First-principles data

With DFT (PBE), we obtain for HoFeGa3 in P4/mmm a cell volume per atom of 17.0 Å^3/atom.
With PBE+rVV10L, we obtain for Sn2CO6 in C2 (remark: doubtful: it relaxed to a cell whose proportions differ from the given one's by over 8%) a cell volume per atom of 12.4 Å^3/atom.
Calculations on InGaAl2N4 in P3m1 with DFT (PBE) yield a calculated lowest direct band-gap energy E_dir of 1.162 eV.
With r2SCAN meta-GGA, we obtain for a two-dimensional structure of SnVS2Se2 a total magnetic moment per atom of 0.18 Bohr magnetons per atom.
Calculations on cubic perovskite CsCdF3 in Pm-3m with DFT (PBE) yield a ΔH_f of -2.45 eV atom⁻¹.
With DFT (PBEsol), we obtain for KLaMoO4 in I4mm (remark: doubtful: it includes the strain energy of another functional's geometry) a ΔH_f of -2.41 eV atom⁻¹.
Calculations on MnTe in P63/mmc (+1.2% biaxial strain in the (0001) plane) with DFT (PBEsol) yield a lattice constant a of 4.026 Å, a lattice parameter c of 12.79 Å, a calculated density of 6.757 g/cm³, a ⟨d_NN⟩ of 2.805 Å, a shortest Te–neighbor distance in the first coordination shell of 2.789 Å and a longest Te–X distance (X = first-shell neighbor) of 2.853 Å. Experimentally, unstrained MnTe (α, NiAs type, P63/mmc) has a density of 6.14 g/cm³ (from older lattice constants, X-ray lattice constants).
Calculations on Al2O3 in R-3 (-4.5% biaxial strain in the (0001) plane, other dimensions held) with HSE06 hybrid DFT yield a calculated lowest direct band-gap energy E_dir of 8.591 eV. In experiments on unstrained Al2O3 (α (sapphire), R-3c), the band gap is 8.8 eV.
With r2SCAN meta-GGA, we obtain for NiPd in R-3m a total magnetic moment per atom of 0.58 Bohr magnetons per atom.
Calculations on GaVCGe in R3m with revPBE yield an electronic density of states near the Fermi level (within about 0.2 eV) of 0.676 states/eV per atom, an average electron speed at the Fermi level of 2.852 10⁵ m/s, a spin polarisation near the Fermi level of 30.79 % and a maximum atom-resolved spin moment of 0.406 μ_B.
Calculations on AlB2As3 in Fmm2 with rev-vdW-DF2 yield a cell volume per atom of 21.5 Å^3/atom.
With GFN1-xTB (tight binding), we obtain for wurtzite GaP (+1% biaxial strain in the (10-10) plane) a wavenumber of the lowest-lying optical phonon at the Brillouin zone centre (negative if imaginary) of 73.05 cm⁻¹.
Calculations on L10 FePt with LAK yield an electronic density of states near the Fermi level (within about 0.2 eV) of 0.619 states/eV per atom, an average electron speed at the Fermi level of 5.156 10⁵ m/s, a spin polarisation near the Fermi level of -62.95 % and a maximum atom-resolved spin moment of 3.377 μ_B. Experiment gives it an ordered moment of 2.8 μB (for Fe, by neutron diffraction, on a bulk sample).
With r2SCAN meta-GGA, we obtain for Mo3WSi8 in Immm (+1% biaxial strain in the (010) plane) a cell volume per atom of 13.6 Å^3/atom.
Calculations on MgZnO2 in R3m (at 12 GPa) with DFT (PBE) yield a lattice constant a of 3.184 Å, a lattice parameter c of 15.46 Å, a calculated density of 4.467 g/cm³, a ⟨d_NN⟩ of 1.937 Å, a shortest Zn–neighbor distance in the first coordination shell of 1.952 Å and a longest Zn–X distance (X = first-shell neighbor) of 1.959 Å.
Calculations on Ge2Sc2Se5 in P-3m1 with rev-vdW-DF2 yield a m_h* (harmonic average over directions) of 0.730 m_e.
Calculations on B2 TiNi in Pm-3m with r2SCAN meta-GGA yield an electronic density of states near the Fermi level (within about 0.2 eV) of 1.250 states/eV per atom and an average electron speed at the Fermi level of 3.638 10⁵ m/s.
Calculations on VSnTe4 in P2/m with r²SCAN+rVV10 (remark: doubtful: it includes the strain energy of another functional's geometry) yield a ΔH_f of -0.25 eV atom⁻¹.
Calculations on LiRu4Co3O12 in Im-3 with PBE+U yield a maximum atom-resolved spin moment of 2.360 μ_B.
Calculations on Ga2NP in P-6m2 with rev-vdW-DF2 (remark: doubtful) yield an electronic density of states near the Fermi level (within about 0.2 eV) of 0.084 states/eV per atom.
Calculations on GeSi5N8 in I-4 (+3% biaxial strain in the (001) plane, other dimensions held) with MACE-MPA-0 (machine-learned potential) yield a strain energy of 28.65 meV/atom and an average in-plane normal stress (+ tensile, − compressive) of 14.29 GPa.
Calculations on MnZn in Pm-3m (+2% biaxial strain in the (110) plane) with PET-OMat-S (machine-learned potential) yield a cell volume per atom of 14.1 Å^3/atom. In experiments on unstrained MnZn (Pm-3m), the volume is 14.47 Å³/atom (diffraction).
Calculations on CaMg2Sb2 in P-3m1 (+1.2% biaxial strain in the (10-10) plane) with DFT (PBEsol) yield a cell volume per atom of 28.2 Å^3/atom. In the lab, unstrained CaMg2Sb2 (P-3m1) shows a volume of 28.51 Å³/atom (diffraction).
With GLLB-SC, we obtain for a sheet of HfZrSeS3O2 (+1% biaxial strain in its plane) a calculated energy gap of 2.61 eV.
Calculations on GeSb2Se2Te2 in I-4m2 with SevenNet-l3i5 (machine-learned potential) yield a ΔH_f of -0.10 eV atom⁻¹.
Calculations on Pb2GaVO6 in P4/mmm (at 4 GPa) with revPBE yield an electronic density of states near the Fermi level (within about 0.2 eV) of 0.046 states/eV per atom.
With HSE06@PBE, we obtain for Cd2Zn8S8TeSe in Pm (+1.5% uniaxial strain along [100]) a calculated energy gap of 1.48 eV.
With DFT (PBE), we obtain for MgSnN2 in P3m1 a calculated density of 4.916 g/cm³, a ⟨d_NN⟩ of 2.065 Å, a lattice constant a of 3.453 Å, a lattice parameter c of 5.596 Å and an average of the 4 shortest interatomic distances from the Mg site of 2.100 Å.
With DFT (PBEsol), we obtain for Hf2GeSiO8 in I-4m2 a calculated density of 7.300 g/cm³, a ⟨d_NN⟩ of 1.759 Å, a lattice constant a of 6.610 Å and a lattice parameter c of 6.098 Å.
With r2SCAN meta-GGA, we obtain for PtPdGeSi in P2_1/m (+1% biaxial strain in the (100) plane) a longest Si–X distance (X = first-shell neighbor) of 2.592 Å and a strain perpendicular to the (100) plane of -0.891 %.
With r2SCAN meta-GGA, we obtain for NbSn2S3Se3 in P3m1 (remark: doubtful: it includes the strain energy of another functional's geometry) a ΔH_f of -0.60 eV atom⁻¹.
With r²SCAN+rVV10, we obtain for PbSnO2 in P4mm (+1.2% biaxial strain in the (001) plane) a strain energy of 2.544 meV/atom and an average in-plane normal stress (+ tensile, − compressive) of 1.920 GPa.